| crystal | space group | case | experiment | method | result |
|---|---|---|---|---|---|
| MoSnS₃Te | P3m1 | - | - | rVV10 | compression modulus 33 GPa |
| TiV₃O₆ (titanium vanadium oxide) | R3 | - | - | MACE-MPA-0 (machine-learned potential) | cell volume per atom 10.8 Å³/atom |
| KRb₂YI₆ (potassium rubidium yttrium iodide) | R3̄ | - | - | r²SCAN | hole effective mass mh* harmonically averaged over directions 0.941 m_0; maximum phonon frequency at Γ (simulation cell) 157.3 cm-1; enthalpy of mixing ΔH_mix from the R3̄ end members Rb₃YI₆ and K₃YI₆ -5.320 meV per atom |
| Al₂BP₃ | P3m1 | at 3 GPa | - | PBE0 | theoretical bandgap 2.36 eV |
| TiCuGe | P4/nmm | on the lattice of ZrCuGe | - | OFR2 | N(E) within ~0.2 eV of EF 0.600 states/eV per atom |
| Ga₂CuIr₂FeTi₂ | P4̄m2 | - | - | MGGAC | N(E) within ~0.2 eV of EF 0.357 states/eV per atom |
| Ra₂AsI | R3̄m | -1% uniaxial strain along [11-20] | - | PBEsol | cell volume per atom 43.8 Å³/atom |
| Ni₂P (dinickel phosphide) | I4/mcm | at 8 GPa | Ni2P (P-62m) at ambient pressure: band gap 0 eV (metallic, no gap) | HSE06 | theoretical bandgap 0.00 eV |
| W₂Ta₃ intermetallic | C2/m | - | - | OFR2 | N(E) within ~0.2 eV of EF 0.835 states/eV per atom |
| ZrSe3 | P21/m | +1.5% biaxial strain in the (001) plane | unstrained ZrSe3 (P21/m): volume 23.89 Å³/atom (diffraction) | SCAN+rVV10 | cell volume per atom 24.6 Å³/atom |
| Mn₂Y₂CSi₂ | C2/m | at 1.5 GPa | - | PBEsol+SOC | theoretical bandgap 0.00 eV |
| Cu₂ZnSiSe₄ (copper zinc silicon selenide) | I4̄2m | - | Cu2ZnSiSe4 (Pmn21): density 5.25 g/cm³ | r²SCAN | calculated density 5.273 g/cm3; nearest-neighbor distance averaged over all atoms 2.353 angstrom; lattice parameter a 5.522 angstrom; c 11.08 angstrom; mean bond length between the Si site and its 4 nearest neighbours 2.311 angstrom |
| GaBr₂I | P6₃/mmc | - | - | r²SCAN | lattice parameter a 4.682 angstrom; c 17.24 angstrom; calculated density 3.618 g/cm3; nearest-neighbor distance averaged over all atoms 2.828 angstrom; shortest center-to-vertex distance in the Ga coordination polyhedron 3.132 angstrom; longest Ga bond length in the first coordination shell 3.132 angstrom |
| ZnScRbBrCl₅ | P1 | - | - | PBEsol | cell volume per atom 29.4 Å³/atom |
| TiNb intermetallic | I4/mmm | - | - | SG4 | cell volume per atom 17.0 Å³/atom |
| As2S3 | Pnma | - | As2S3 (amorphous): optical gap 2.35 eV | HSE06+D3(BJ) | theoretical bandgap 1.72 eV |